Calculated properties

LaRh2Si2N [I4/mmm], +4.5% biaxial strain in the (100) plane | PET-OMAD-S (machine-learned potential) | volume 16 Å³/atom
ScGaN2 [R-3m] | SCAN+rVV10 | volume 10 Å³/atom
BAl3N2As2 [P3m1] | DFT-PBEsol | volume 14 Å³/atom
BaPt3P [P4mm] | DFT (LDA) | volume 19 Å³/atom
Bi3SbSi2O10 [P1] | MACE-MPA-0+D3(BJ) (machine-learned potential) | volume 14 Å³/atom
AlZr2Sn [I4/mmm] | DFT (LDA) | volume 20 Å³/atom
CrZnSn2O6 [R3] | DFT-HSE06 | volume 12 Å³/atom
KHClI [Pm], at p = 4 GPa | DFT-r2SCAN | volume 25 Å³/atom
AuMnSb [P4/nmm] | DFT-PBEsol (remark: not the ground state) | volume 20 Å³/atom; vs experimental value: AuMnSb (F-43m): volume 21.58 Å³/atom (diffraction)
Sc2NbB6 [P6/mmm] | TM | volume 10 Å³/atom
MgRhSb [F-43m] | HISS | volume 20 Å³/atom
SrMgSn2Al [I-4m2] | DFT-PBEsol | volume 26 Å³/atom
Al2BP3 [P3m1], at 4.5 GPa | DFT-r2SCAN | volume 17 Å³/atom
LaO2 [Fm-3m] | DFT-r2SCAN | volume 16 Å³/atom
AgTl2AsTe2 [I-4m2] | DFT-HSE06 | volume 34 Å³/atom
Cd4S3Se [I4/mmm] | PET-MAD-S 1.6 (machine-learned potential) | volume 21 Å³/atom
Hg2Zn2STe3 [Pm], at 4 GPa | DFT-r2SCAN | volume 27 Å³/atom
NbPt2 [Immm] | rVV10 | volume 17 Å³/atom; vs experimental value: volume 15.60 Å³/atom (diffraction)
Mg3Nb2O8 [C2/m], -4.5% strain applied along the [001] axis | DFT-HSE06 | volume 12 Å³/atom
La2TlO4F [C2/m] | SevenNet-0 (machine-learned potential) | volume 15 Å³/atom
Sr2AlO3H [I4mm], +1.5% biaxial strain in the (110) plane | SevenNet-0 (machine-learned potential) | volume 14 Å³/atom
K2Na2ZrSe4 [C2/m] | DFT-r2SCAN | volume 29 Å³/atom
AgSbSn2 [P4/mmm] | DFT-HSE06 | volume 25 Å³/atom
BeInAlTeSe3 [P1] | DFT-PBEsol | volume 25 Å³/atom
BaZnAuGa2 [Imm2] | vdW-DF2 | volume 26 Å³/atom
RuCuBi2O6 [R3], at 4 GPa | HISS (remark: not the ground state; doubtful) | volume 13 Å³/atom
InAl2PAs2 [I-4m2], -1% strain applied along the [110] axis | GFN1-xTB (tight binding) | volume 23 Å³/atom
Al2B3N5 [Imm2], at 6 GPa | PET-OMat-S+D3(BJ) (machine-learned potential) | volume 7 Å³/atom
Pb2Sn2SSe3 [Pmm2] | PET-OMat-S (machine-learned potential) | volume 28 Å³/atom
ScTaO4 [I-4m2] | SevenNet-l3i5 (machine-learned potential) | volume 14 Å³/atom
PtGeTe [Pmn21] | optPBE-vdW | volume 23 Å³/atom
MgPtPd2 [P4/mmm], -2% (001) biaxial strain | HSE12s | volume 15 Å³/atom